First-principles data

compound	space group	case	measured	theory	computed smallest valence-to-conduction band gap at the same k-point [eV]
fluorite CaF2	-	-	smallest direct gap = 12.1 eV (far-UV reflectance)	GW (G0W0 from PBE)	10.95
TiSiO4	F222, #22	constrained to the SnSiO4 lattice	-	r²SCAN	3.883
TlI	-	2D sheet, biaxial in-plane strain ε = +6%	-	PBE0@PBE	4.425
SnGeO4	P-42_1m, #113	-	-	optB88-vdW	1.180